Experiment gives CdS (P63mc) a transverse speed of sound of 1.76 km/s. Experiment gives CdS (wurtzite, P63mc) a Debye temperature of 220 K.
Task: estimate the PBE+D3(BJ) result for B1 cadmium sulfide.
Answer: transverse acoustic velocity vT in polycrystalline form 2.529 km/s and Debye temperature (elastic) 307.6 K

Task: estimate the LDA result for ordered Zn0.5Cd0.5Te [P-4m2].
Answer: transverse acoustic velocity vT in polycrystalline form 1.805 km/s and Debye temperature (elastic) 193.8 K

Q: What does PBEsol give for K4SeS [P4/mmm]?
A: The transverse acoustic velocity vT in polycrystalline form is 2.096 km/s and the Debye temperature (elastic) is 214.0 K.

Task: estimate the PET-OMAD-S (machine-learned potential) result for ordered CdTe0.25S0.75 [P-43m].
Answer: transverse acoustic velocity vT in polycrystalline form 1.746 km/s and Debye temperature (elastic) 195.4 K

Q: What does PBEsol give for ordered Zn0.25Hg0.75Te [P-43m]?
A: The transverse acoustic velocity vT in polycrystalline form is 1.439 km/s and the Debye temperature (elastic) is 150.2 K.

Task: estimate the PBEsol result for InAlN2 [R-3m] (+1% biaxial strain in the (0001) plane).
Answer: transverse acoustic velocity vT in polycrystalline form 4.373 km/s and Debye temperature (elastic) 657.1 K

Q: What does PBEsol give for Cd4Te3Se [Cm]?
A: The transverse acoustic velocity vT in polycrystalline form is 1.536 km/s and the Debye temperature (elastic) is 160.9 K.

Q: What does PBEsol give for InAl2P2Sb [I-4m2]?
A: The transverse acoustic velocity vT in polycrystalline form is 2.975 km/s and the Debye temperature (elastic) is 338.3 K.

Task: estimate the PET-OMAD-S (machine-learned potential) result for ordered CaMo0.5W0.5O4 [I-4].
Answer: transverse acoustic velocity vT in polycrystalline form 2.510 km/s and Debye temperature (elastic) 357.9 K

When unstrained SiC (3C, F-43m) is measured, the Debye temperature is 1200 K. When unstrained SiC (phase not stated) is measured, the transverse speed of sound is 7.49 km/s.
Q: What does PBEsol give for wurtzite silicon carbide (-1.5% biaxial strain parallel to (0001))?
A: The transverse acoustic velocity vT in polycrystalline form is 7.580 km/s and the Debye temperature (elastic) is 1153 K.

Experiment gives ZnO (P63mc) a transverse speed of sound of 2945 m/s (single crystal, thickness shear mode) and a Debye temperature of 416 K.
Q: What does PBEsol give for rocksalt zinc oxide?
A: The transverse acoustic velocity vT in polycrystalline form is 3.163 km/s and the Debye temperature (elastic) is 494.4 K.

Q: What does PBEsol give for ordered Cs0.5Rb0.5I [P4/mmm]?
A: The transverse acoustic velocity vT in polycrystalline form is 1.130 km/s and the Debye temperature (elastic) is 100.3 K.

Task: estimate the PBEsol result for MoPt2-type VPt2.
Answer: transverse acoustic velocity vT in polycrystalline form 2.781 km/s and Debye temperature (elastic) 381.9 K

Task: estimate the PET-OMAD-S (machine-learned potential) result for Y3LuNi4Sb4 [P-43m].
Answer: transverse acoustic velocity vT in polycrystalline form 2.662 km/s and Debye temperature (elastic) 322.4 K

Measurements on unstrained AlN (P63mc) find a transverse speed of sound of 6360 m/s. Measurements on unstrained AlN (wurtzite, P63mc) find a Debye temperature of 1150 K.
Q: What does PBEsol give for aluminum nitride (AlN) (+0.5% biaxial strain parallel to (0001))?
A: The transverse acoustic velocity vT in polycrystalline form is 6.064 km/s and the Debye temperature (elastic) is 913.7 K.

Task: estimate the PBEsol result for Al6PN5 [P31m].
Answer: transverse acoustic velocity vT in polycrystalline form 5.570 km/s and Debye temperature (elastic) 811.8 K

Task: estimate the PBEsol result for cooperite (platinum(II) sulfide) (-2% biaxial strain parallel to (001)).
Answer: transverse acoustic velocity vT in polycrystalline form 1.766 km/s and Debye temperature (elastic) 227.9 K

Task: estimate the PBEsol result for Al3PAs2 [P3m1].
Answer: transverse acoustic velocity vT in polycrystalline form 3.555 km/s and Debye temperature (elastic) 419.9 K

Task: estimate the PBEsol result for BaAlGeH [P3m1] (-1% biaxial strain parallel to (0001)).
Answer: transverse acoustic velocity vT in polycrystalline form 2.905 km/s and Debye temperature (elastic) 349.1 K

Q: What does PBEsol give for ordered Sc0.5Al0.5N [P-4m2] (-1.6% biaxial strain parallel to (001))?
A: The transverse acoustic velocity vT in polycrystalline form is 3.937 km/s and the Debye temperature (elastic) is 575.0 K.

Q: What does PET-OMAD-S (machine-learned potential) give for CuAu-I-type GaSb0.5As0.5?
A: The transverse acoustic velocity vT in polycrystalline form is 2.447 km/s and the Debye temperature (elastic) is 274.5 K.

Q: What does r2SCAN give for TaNbC [P3m1] (m/n superlattice, m = 1, n = 1)?
A: The transverse acoustic velocity vT in polycrystalline form is 3.424 km/s and the Debye temperature (elastic) is 471.4 K.

Q: What does PBEsol give for Sc2AlN3 [I4/mmm] (+3% uniaxial deformation along [001])?
A: The transverse acoustic velocity vT in polycrystalline form is 6.180 km/s and the Debye temperature (elastic) is 926.0 K.

When unstrained GaSb (F-43m) is measured, the transverse speed of sound is 2.52 km/s and the Debye temperature is 265 K.
Q: What does PBEsol give for gallium antimonide (GaSb) (-3.6% biaxial strain parallel to (001))?
A: The transverse acoustic velocity vT in polycrystalline form is 2.326 km/s and the Debye temperature (elastic) is 256.3 K.

Q: What does PBEsol give for ordered Mg0.5Zn0.5O [P3m1] (+1% biaxial strain parallel to (0001))?
A: The transverse acoustic velocity vT in polycrystalline form is 3.144 km/s and the Debye temperature (elastic) is 460.8 K.

Q: What does PET-OMAD-S (machine-learned potential) give for ordered Sn0.5Ge0.5O2 [I4_1md]?
A: The transverse acoustic velocity vT in polycrystalline form is 3.766 km/s and the Debye temperature (elastic) is 566.2 K.

Task: estimate the PET-OMAD-S (machine-learned potential) result for Ti3RuOs2 [P-3m1].
Answer: transverse acoustic velocity vT in polycrystalline form 3.066 km/s and Debye temperature (elastic) 419.4 K

Q: What does PBEsol give for omeiite (OsAs2) [Pnnm]?
A: The transverse acoustic velocity vT in polycrystalline form is 3.384 km/s and the Debye temperature (elastic) is 434.6 K.

Q: What does PET-OMAD-S (machine-learned potential) give for RuOsAl2 [P4/mmm]?
A: The transverse acoustic velocity vT in polycrystalline form is 3.113 km/s and the Debye temperature (elastic) is 436.9 K.

Q: What does PET-OMAD-S (machine-learned potential) give for RuPd3 [Pm-3m]?
A: The transverse acoustic velocity vT in polycrystalline form is 2.841 km/s and the Debye temperature (elastic) is 390.6 K.

Q: What does PET-OMAD-S (machine-learned potential) give for LuTiN2 [P4/mmm]?
A: The transverse acoustic velocity vT in polycrystalline form is 4.324 km/s and the Debye temperature (elastic) is 638.7 K.

In experiments on TiAl3 (I4/mmm), the Debye temperature is 681 K (single crystal, 295 K, from elastic constants, ultrasonic velocities).
Q: What does PBEsol give for L12 TiAl3 [Pm-3m]?
A: The transverse acoustic velocity vT in polycrystalline form is 4.644 km/s and the Debye temperature (elastic) is 615.4 K.